Within HSE06@PBE, the (010) surface of Pb2SnSe2Te in Imm2 (6.2 Å film) is found to have a theoretical electronic band gap of 1.2 eV. Within PBE+D3(BJ), a freestanding sheet of AlCl3 (aluminum chloride) in C2/m (1 layer) is found to have a theoretical electronic band gap of 5.5 eV. The (010) surface of MgZn2S3 in Cm (17.2 Å film) was studied in HSE06@PBE, where its theoretical electronic band gap equals 3.9 eV. A (100) slab of TlGaSe2 (thallium gallium diselenide) in I4/mcm (7.8 Å film) was studied in HSE06@PBE, where its theoretical electronic band gap equals 1.3 eV. Experiment gives bulk TlGaSe2 (C2/c) a band gap of 1.93 eV. Within HSE06@PBE, SiGe2 in C2221 is found to have a theoretical electronic band gap of 1.3 eV. Within LDA, ordered Zr0.5Ti0.5S(110) surface in P4mm (4.9 Å film) is found to have a theoretical electronic band gap of 0.0 eV. tetragonal tungsten trioxide(100) surface in P4/ncc (5.2 Å film) was studied in HSE06, where its theoretical electronic band gap equals 4.3 eV. In the lab, bulk WO3 (P21/c) shows a band gap of 2.8 eV (approximate). Within LDA (VWN), orthorhombic InS in Pnnm is found to have a theoretical electronic band gap of 0.7 eV. Experimentally, it has a band gap of 2.07 eV (β, orthorhombic, indirect). Within rVV10, a freestanding sheet of r-boron nitride (2 layers) is found to have a theoretical electronic band gap of 4.4 eV. Measurements on BN (R3m) find an optical gap of 6.15 eV (film, 1 layer, 4 K, deep-UV reflectance contrast). Within LDA, the (11-20) surface of CdMnSSe in R3m (3.8 Å film) (remark: not the ground state) is found to have a theoretical electronic band gap of 0.4 eV. Within PBE, AgCuAl2 in P4mm is found to have a theoretical electronic band gap of 0.0 eV. Within HSE06, NaBiSeTe in R3m is found to have a theoretical electronic band gap of 1.7 eV.